Simulation summary

Formula	Symmetry	Functional	Remark	Result	experiment
Ba5Zr2P3	P4/mmm	r2SCAN	-	E_form -0.65 eV per atom	-
ordered Zr0.5Ti0.5Mn2	R3m, rhombohedral	r2SCAN	-	K_0 73 GPa	-
palmierite-type strontium orthovanadate	-	HSE06	-	computed minimum direct band gap 5.48 eV	band gap = 3.45 eV (powder, 295 K, UV-visible diffuse reflectance)
In2Ti2O7	C2/m	AFQMC on cohesion (against r²SCAN)	-	cohesive energy correction ΔE_coh from AFQMC -0.08 eV per atom	-
NiCu4P2	Cmcm, orthorhombic	r²SCAN+rVV10	-	average volume per atom 12.7 A^3/atom	-
FeIr	Pm-3m, cubic	r2SCAN	-	E_form -0.20 eV per atom	-
PdTi4N3	P63/mmc, hexagonal	r2SCAN	-	average volume per atom 11.1 A^3/atom	-
YInTiO5	C2/m, monoclinic	r2SCAN	-	ρ_calc 5.60 g/cm³; formation energy ΔE_cp relative to the most competing phases 21 meV/atom; cohesion energy 6.25 eV per atom	-
Li26AgBi9	P63/mcm, hexagonal	r²SCAN+rVV10	-	net spin moment 0.00 μB/atom	-
Li5BO4	Pmmn	derived from r²SCAN and from AFQMC on cohesion (with the RPA's size correction)	-	volumetric cohesive energy from auxiliary-field quantum Monte Carlo 0.607 eV/Å³	-
ordered Rb0.5K1.5NaAlH6	P4/nmm, tetragonal	the RPA on a reaction (on r²SCAN's orbitals)	-	energy cost of H2 loss within the random-phase approximation (RPA) 1.11 eV per molecule	-
CrAuAl2	Pmmn, orthorhombic	r2SCAN	the magnetic order is undecided	maximum local magnetic moment 2.98 Bohr magnetons; spontaneous magnetization 0.06 T; absolute spin polarisation at the Fermi level 13 %	-